DFT results

K2ZnSn2Se6 [P4/ncc] by vdW-DF2 → average volume per atom 33.4 A^3/atom [measured: volume = 29.55 Å³/atom (293 K, diffraction)]
MnB4 [P21/c] by r2SCAN+D4 (remark: in its own antiferromagnetic order) → net magnetization 0.00 μB per atom
famatinite-type Cu3SbSe4 by B3LYP → effective isotropic shear modulus μ 25.7 GPa, E (polycrystalline average) 66.0 GPa, ν (polycrystalline) 0.283, elastic stiffness coefficient c11 71.3 GPa, elastic stiffness coefficient c12 40.0 GPa, elastic stiffness coefficient c13 40.3 GPa [measured: shear modulus = 19 GPa (298 K), Young's modulus = 53 GPa (298 K), Poisson's ratio = 0.3 (polycrystal, 96.6% dense, 295 K, from measured sound velocities)]
pyrochlore Yb2Ti2O7 by SCAN → effective isotropic shear modulus μ 113 GPa, E (polycrystalline average) 287 GPa, ν (polycrystalline) 0.270, elastic stiffness coefficient c11 376 GPa, elastic stiffness coefficient c12 124 GPa, elastic stiffness coefficient c13 124 GPa
CsVO3 [Pbcm] by r2SCAN0 → average volume per atom 19.2 A^3/atom [measured: volume = 19.11 Å³/atom (diffraction)]
half-Heusler HfNiSn [F-43m] by r2SCAN0 → elastic stiffness coefficient c33 283 GPa, elastic stiffness coefficient c44 89.4 GPa, elastic stiffness coefficient c66 89.4 GPa
rock-salt NaBr [Fm-3m] by r2SCAN+rVV10 → static dielectric constant κ 5.6 [measured: static permittivity = 6.44 (298 K, at 1.6 kHz)]
SrGa2S4 [Fddd] by BEEF-vdW → average volume per atom 24.6 A^3/atom
Nb2SnC MAX phase by B3LYP → effective isotropic shear modulus μ 83.4 GPa, E (polycrystalline average) 214 GPa, ν (polycrystalline) 0.281, elastic stiffness coefficient c11 257 GPa, elastic stiffness coefficient c12 101 GPa, elastic stiffness coefficient c13 125 GPa [measured: Young's modulus = 216 GPa]
zinc-blende GaSb by SCAN → effective isotropic shear modulus μ 34.1 GPa, E (polycrystalline average) 84.7 GPa, ν (polycrystalline) 0.243, elastic stiffness coefficient c11 86.7 GPa, elastic stiffness coefficient c12 39.0 GPa, elastic stiffness coefficient c13 39.0 GPa [measured: shear modulus = 34.2 GPa (isotropic average of measured elastic constants), Young's modulus = 85 GPa (polycrystal, 298 K), Poisson's ratio = 0.3 (sphalerite), C11 = 88.34 GPa (single crystal, 300 K), C12 = 40.33 GPa (cubic, single crystal, 298 K)]
ferroelectric LiNbO3, at the r2SCAN geometry by r2SCAN with independent particles and G0W0's gap, at long wavelengths → real part of the refractive index 2.13, birefringence Δn 0.0938 [measured: refractive index = 2.286 (single crystal, n0), size of the birefringence = 0.0898 (single crystal, at 650 nm)]
spinel HgCr2Se4 by SCAN → average volume per atom 22.4 A^3/atom
V5Si3 [I4/mcm] by vdW-DF-cx → net magnetization 0.00 μB per atom
rock-salt RbF [Fm-3m] by DFT-PBEsol → highest phonon frequency as q → 0 including the nonanalytic term 265 cm^-1, ω_LO(q → 0) 265 cm^-1 [measured: zone-centre LO phonon = 286 cm⁻¹ (infrared reflectivity oscillator fit)]
wurtzite MgTe by DFT-PBE → unit-cell parameter a 4.610 Å, lattice parameter c 7.499 Å [measured: a = 4.53, c = 7.34 Å (wurtzite)]
diaspore (AlO(OH)) [Pnma] by r2SCAN+D3 → elastic stiffness coefficient c33 268 GPa, elastic stiffness coefficient c44 101 GPa, elastic stiffness coefficient c66 135 GPa
RbSb [P212121] by rVV10 → ΔE_f -0.46 eV per atom [measured: formation enthalpy = -100 kJ/mol (298.15 K, National Bureau of Standards selected value)]
filled skutterudite CeOs4P12 by PBE0 → average volume per atom 15.3 A^3/atom
orthorhombic TbMnO3 by PBE+D3 → unit-cell parameter a 5.876 Å, b 7.351 Å, lattice parameter c 5.256 Å [measured: a = 5.302, b = 5.856, c = 7.401 Å (orthorhombic distorted perovskite, single crystal, 300 K, Pbnm setting, diffraction, on the paper's own axes)]
orthorhombic NaBF4 by r2SCAN+D3 → unit-cell parameter a 6.726 Å, b 6.038 Å, lattice parameter c 6.730 Å [measured: a = 6.837, b = 6.262, c = 6.792 Å (diffraction, on the paper's own axes)]
berthierite (FeSb2S4) by r2SCANh → Debye temperature (Θ_D) 243 K [measured: Debye temperature = 247 K (orthorhombic berthierite, ceramic, calorimetric, heat capacity below 6 K)]
Be4Si2O7(OH)2 [Cmc21] by vdW-DF2 → average volume per atom 9.4 A^3/atom [measured: volume = 8.94 Å³/atom (diffraction)]
B2 RuAl [Pm-3m] by vdW-DF3-opt2 → net magnetization 0.00 μB per atom
HfAu3 [Pmmn] by DFT-PBE → unit-cell parameter a 4.862 Å, b 6.102 Å, lattice parameter c 4.947 Å